At the r2SCAN+rVV10 level, NiP (I4/mmm) (no spin) shows a mass per unit volume of 4.93 g/cm³, an atomization energy per atom of 4.60 eV/atom and an electronic density of states at the Fermi level N(EF) of 0.666 per eV per atom. According to r²SCAN, CoCrN2 (P-4m2) has a volume of 10.3 Å³/atom. At the r²SCAN level, YCoNi (Imma) shows a largest atomic magnetic moment of 1.56 μ_B, a volume magnetization μ0M of 0.00 T, an abs((N_↑ − N_↓)/(N_↑ + N_↓)) at EF of 0.0 % and an energy of the lowest non-ferromagnetic order relative to the ferromagnetic state of -13 meV per magnetic atom. According to HSE, Ba2SrWO6 (P2_1) has a calculated smallest valence-to-conduction band separation at the same k-point of 4.50 eV. At the DFT (HSE06) level, SrCrO2 (P4/mmm) (start: HSE06) shows a HSE06 band gap before the G0W0 quasiparticle correction of 1.91 eV. At the r2SCAN+rVV10 level, K3Si2F11 (C2/m) shows a volume of 13.7 Å³/atom. At the r²SCAN level, Bi2B3O6(PO4) (P1) shows an E_form of -2.17 eV/atom. According to a learned potential, on a structure that the potential relaxed and DFT didn't, Ti4Co8Ga3C2 (P4/mmm) has a MLIP-relaxed volume (no DFT relaxation) of 11.41 Å³/atom, an energy of formation ΔEf from a machine-learned interatomic potential at the geometry optimized with that potential rather than DFT of -0.303 eV/atom and a MLIP energy above competing phases (MLIP-relaxed structure, no DFT relaxation) of 197 meV/atom. At the r²SCAN level, Ag2MnSnSe4 (I-4) shows a largest atomic magnetic moment of 4.27 μ_B, a volume magnetization μ0M of 0.00 T and an energy of the lowest non-ferromagnetic order relative to the ferromagnetic state of -10 meV per magnetic atom. According to r²SCAN, Sc6Be16Ge7 (P-6) has a volume of 13.1 Å³/atom. According to HSEsol, MgAl2S4 (I-4) has a volume of 21.8 Å³/atom. In experiments on MgAl2S4 (Pnma), the volume is 19.10 Å³/atom (diffraction). At the r²SCAN level, BeTi(PO4)2 (C2) shows a net spin moment of 0.00 μ_B/atom.